First-principles data

Crystal	Symmetry	System	Method	Volume per atom [Å3/atom]	measured
Al$_{5}$Ir$_{6}$Si	Cmmm	-	HSE06 hybrid DFT	13.3	-
Pt$_{3}$SnS$_{4}$Se$_{4}$	P3m1	-	GFN1-xTB (tight binding)	17.5	-
Cu$_{3}$Au$_{2}$	R-3m	-	r2SCAN meta-GGA	14.3	-
cubic perovskite ZnAgF$_{3}$	-	-	GGA-PBEsol	12.7	volume 11.77 Å³/atom (diffraction)
C$_{6}$H$_{7}$N$_{3}$O$_{3}$	P2$_{1}$/c	biaxially strained by +1.6% in the (001) plane	r²SCAN+D3(BJ)	9.0	unstrained C6H7N3O3 (P21/c): volume 9.12 Å³/atom (100 K, diffraction)
GeSe$_{2}$	I-42d	-	PET-OMat-S (machine-learned potential)	29.9	-
PtCoMnMg	P-42m	biaxially strained by -1% in the (100) plane	MACE-MPA-0 (machine-learned potential)	14.0	-
VNi$_{2}$AuS$_{4}$	P-42m	-	PET-OMat-S (machine-learned potential)	20.5	-
Ni$_{2}$RhRu$_{7}$	P3m1	-	HSE06 hybrid DFT	12.8	-
C$_{4}$H$_{6}$I$_{2}$N$_{2}$Zn	Cmcm	at a pressure of 4 GPa	HSE06+D3(BJ)	13.4	C4H6I2N2Zn (Cmcm) at ambient pressure: volume 17.37 Å³/atom (220 K, diffraction)
gamma′-Ni3Al	Pm-3m	-0.8% uniaxial strain along [111]	PET-OMat-S (machine-learned potential)	11.2	-
AgF$_{2}$H	R-3m	biaxially strained by -1% in the (0001) plane	rSCAN	13.7	-